crystal  symmetry  case  experimental value  theory  remark  result
Pt2CoRh (11-20)  R-3m  4.0 Å film  -  r²SCAN  -  computed band gap 0.00 eV
In5Ag (110)  P4/mmm  9.2 Å film  -  r²SCAN  -  work function 4.05 eV
Sn4Ir4In2Ca  -  (001) film, about 14 Å thick (on the ordered crystal's own axes)  -  GGA-PBEsol  -  lattice constant a 6.955 Å; mean distance to the nearest neighbour 2.666 Å; height between the outermost atoms 13.77 Å
PdLa2Ca  Pnma  -  -  r2SCAN+rVV10+SOC  -  density of states within about 0.4 eV of the Fermi level 1.051 states/eV per atom
V4CP2N  P-3m1  neutral antisite N on the P sublattice (N_{P}), 32-atom cell, from the pure elements  -  mBEEF  doubtful: it includes the strain energy of another functional's geometry  defect formation energy 0.97 eV
Ni2ZrLaGe2 (11-20)  P-3m1  4.2 Å film  -  r2SCAN+rVV10  -  computed band gap 0.00 eV
CrZnScO4  Imma  neutral antisite Sc on the Zn sublattice (Sc_{Zn}), 28-atom cell  -  PBE0  doubtful  net spin moment of the cell 0.000 μB; largest spin moment on one atom 2.773 μB
Ag5La4Sr  P4/mmm  -  -  GGA-PBEsol  -  bulk modulus 51 GPa
BiPd4Pt  C2/m  -  -  GGA-PBEsol  -  elastic Debye temperature 222.7 K
PtCoZr4 (101)  P4/mcc  4.1 Å film  -  HSE  -  density of states within about 0.2 eV of the Fermi level 0.885 states/eV per atom
Ba2Ti6O13  C2/m  Y substituting for Ti (site 3 of 3), 1 in 12  -  r²SCAN  -  lattice constant a 15.38 Å; lattice constant b 3.961 Å; lattice constant c 9.099 Å; mean distance from the doped site to its 6 nearest neighbours 2.225 Å; change in volume per atom 2.886 %
monoclinic Cu2SiS3  Cc  Sb substituting for Si, 25% Sb  undoped Cu2SiS3 (Cc): band gap 2.56 eV (powder)  HSE  -  computed widest gap near the Fermi level 2.123 eV; computed gap between filled and empty levels 0.000 eV
ScZr3Ru4  R-3m  Mg substituting for Sc, 1 in 4  -  GGA-PBEsol  -  density of states within about 0.4 eV of the Fermi level 0.334 states/eV per atom
KP2BiS6  P21  neutral missing P atom (V_{P}) (site 2 of 2), 40-atom cell  -  GGA-PBEsol  -  computed gap between filled and empty levels 0.428 eV
W2IrRh  I4/mmm  (100) surface, 3.9 Å film  -  r2SCAN+D3(BJ)  -  work function 4.51 eV
HgNaPS4 (100)  I-4  15.9 Å film  -  r²SCAN  doubtful: the cells may differ in a second way, such as a distortion that only some of them made, so their differences needn't come from the stated change  surface energy 0.08 J/m²